First-principles data

## monoclinic La2HfZrO7 (Cm, #8), P = 10 GPa
r2SCAN results
ρ_calc: 7.737 g/cm^3
nearest-neighbor distance averaged over all atoms: 2.166 Å
min. Hf–1NN distance: 2.136 Å
maximum first-shell Hf–neighbour separation r_max: 2.136 Å
change in cell volume: -29.08 %

## monoclinic Ca3SnPb2Se6 (C2/m, #12)
PET-MAD-S 1.6 (machine-learned potential) results
incompressibility: 51 GPa

## cubic InB3N4 (P-43m, #215)
RPA@r2SCAN results
formation energy referenced to the F-43m phases of BN and InN: 744.7 meV atom⁻¹

## rhombohedral Cd5ZnSSe5 (R3, #146), +0.5% equibiaxial strain in (0001)
HSE06 results
softest optical mode frequency at q = 0 (negative if unstable): 40.10 cm-1

## GeSiO4 (Cmmm), -3% biaxial strain in the (001) plane, other dimensions held
HSEsol results
calculated minimum vertical band gap: 6.062 eV

## A15 Nb3Rh
LDA results
atomic volume: 16 Å³ per atom
observed: volume 16.73 Å³/atom (diffraction)

## InGa2N3 (I-4m2), +3% uniaxial strain along [001], other dimensions held
SCAN+rVV10 results
elastic strain energy: 7.910 meV atom⁻¹
uniaxial stress (tension positive): 7.082 GPa

## Co2NiGe2 (R3m)
PBEsol results
elastic constant C33: 241.8 GPa
elastic constant C44: 52.18 GPa
Hill-averaged Poisson ratio: 0.360
isotropic aggregate VP: 5.361 km/s
S-wave velocity of the polycrystalline material: 2.504 km/s
θD^el: 370.1 K

## rhombohedral NaIrSe2 (R3m, #160)
HLE17 results
harmonic mean of the directional hole effective masses: 1.269 m_e

## trigonal HfZrPtSe6 (P3m1, #156)
HSEsol results
calculated bandgap energy: 0.5 eV

## tetragonal La2RhAuC (P4/mmm, #123)
HSE06 results
N(E) within ~0.2 eV of EF: 0.368 states/eV per atom
polycrystalline shear modulus in the Voigt-Reuss-Hill approximation: 41.84 GPa
polycrystalline Young's modulus (Hill): 110.3 GPa
elastic constant C11: 169.5 GPa
elastic constant C12: 50.15 GPa
elastic constant C13: 46.11 GPa

## trigonal Ag2AlGaO4 (P-3m1, #164), (1,1) superlattice
r2SCAN results
ρ_calc: 6.787 g/cm^3
nearest-neighbor distance averaged over all atoms: 1.995 Å
lattice parameter a: 2.935 Å
lattice parameter c: 12.35 Å
average nearest-neighbor distance around Al (CN = 6): 1.937 Å
average nearest-neighbor distance around Ga (CN = 6): 1.981 Å